DFT results

ordered Ba0.5Ca0.5NiSi in P4mm was studied in r²SCAN, where its electronic density of states near the Fermi level (within about 0.2 eV) equals 0.646 states/eV per atom, its shear modulus (VRH average) equals 21.83 GPa, its modulus of elasticity (Hill average) equals 52.23 GPa, its elastic stiffness constant C11 equals 105.0 GPa, its elastic stiffness constant C12 equals 0.50 GPa and its elastic stiffness constant C13 equals 16.36 GPa. LaNiSi2 in R3m was studied in HSE06, where its heat of formation equals -0.72 eV/atom. Rb2La2SSe3 in P3m1 was studied in GGA-PBEsol, where its min. optical phonon freq. at Γ (imag. as negative) equals 32.70 cm-1, its average high-frequency dielectric constant equals 5.249, its directionally averaged long-wavelength refractive index equals 2.291 and its Δn (ne − no) equals -0.290. BrCl in Cmcm (+0.5% biaxial strain in the (100) plane) was studied in rVV10 (remark: doubtful: it relaxed to a cell whose proportions differ from the given one's by over 8%), where its min. optical phonon freq. at Γ (imag. as negative) equals 46.07 cm-1. WMo2Al in P42/mmc was studied in PET-OMAD-S (machine-learned potential), where its min. optical phonon freq. at Γ (imag. as negative) equals 127.2 cm-1. CsLiSeO4 in F-43m was studied in GGA-PBEsol, where its static relative permittivity equals 7.6. ordered Sn0.2Si0.8 in Imma was studied in r²SCAN, where its ρ_calc equals 3.394 g/cm³, its average nearest-neighbour interatomic distance equals 2.412 Å, its a-axis length equals 3.956 Å, its lattice constant b equals 4.010 Å, its unit-cell parameter c equals 28.50 Å and its ⟨dNN⟩ (Sn site, 4-fold coordination) equals 2.648 Å. MgYPt2Si2 in P-3m1 was studied in GGA-PBEsol, where its heat of formation equals -0.98 eV/atom. InGa5P3As3 in P3m1 was studied in HLE16, where its hole effective mass mh* harmonically averaged over directions equals 0.303 mₑ. Within HSE06, NbMo4Pt2Al in P-4m2 is found to have an electronic density of states near the Fermi level (within about 0.2 eV) of 0.607 states/eV per atom. Within r²SCAN, ordered Cd0.6Hg0.4Te in R3m is found to have a volume of 35.3 Å³ per atom. Within MACE-MPA-0 (machine-learned potential), Rb4HClBr2 in P2/m is found to have a volume of 37.1 Å³ per atom. ordered Ga0.75Al0.25P0.5Sb0.5 in Cmm2 was studied in r²SCAN, where its theoretical bandgap equals 0.59 eV. B3 aluminum arsenide ((110) in-plane biaxial strain of +1.5%, no out-of-plane cell relaxation) was studied in PET-OMat-S (machine-learned potential), where its E_strained − E_unstrained equals 5.334 meV per atom and its average in-plane normal stress (+ tensile, − compressive) equals 2.336 GPa. Within GGA-PBEsol, TiWCu in P4/nmm (+2.4% (110) biaxial strain) is found to have an electron-phonon coupling strength λ of 0.266 and a conduction-electron mean free path at 300 K of 9.271 nm. Within MEAM (force field), D022 VNi3 (+1.5% (001) biaxial strain) is found to have a volume of 12.2 Å³ per atom. When unstrained VNi3 (I4/mmm) is measured, the volume is 11.31 Å³/atom (diffraction). ordered YSBr0.5I0.5 in Pmm2 was studied in rVV10, where its heat of formation equals -2.17 eV/atom. LaSc3N4 in P4/mmm was studied in GGA-PBEsol, where its volume equals 13.1 Å³ per atom. Mg5ZnS2Te4 in P3m1 (+1.2% biaxial strain in the (0001) plane) was studied in HSE06, where its lattice strain Δd/d0 of the (0001) planes equals -0.832 %. Within HISS, Co2Al2Si in P-3m1 (uniaxially strained by -2% along [0001]) is found to have a volume of 12.1 Å³ per atom. ordered Ca0.5Sr0.5S0.5Te0.5 in R3m was studied in PET-MAD-S 1.6 (machine-learned potential), where its shear modulus (VRH average) equals 28.40 GPa, its modulus of elasticity (Hill average) equals 70.56 GPa, its elastic stiffness constant C11 equals 78.89 GPa, its elastic stiffness constant C12 equals 25.52 GPa, its elastic stiffness constant C13 equals 31.38 GPa and its elastic stiffness constant C33 equals 76.13 GPa. Within HSE12, MgHfZn2 in Fm-3m (on the lattice of MgTiZn2) is found to have an electronic density of states near the Fermi level (within about 0.2 eV) of 0.208 states/eV per atom and a mean Fermi velocity ⟨vF⟩ of 7.816 10⁵ m/s. CaZn2 in Imma was studied in r²SCAN+D3(BJ) (remark: doubtful: it includes the strain energy of another functional's geometry), where its heat of formation equals -0.31 eV/atom. In the lab, CaZn2 (Imma) shows a formation enthalpy of -22.5 kcal/mol, or -0.325 eV/atom (298 K). CaHfPt2Al in I-4m2 was studied in HSE06, where its theoretical bandgap equals 0.00 eV.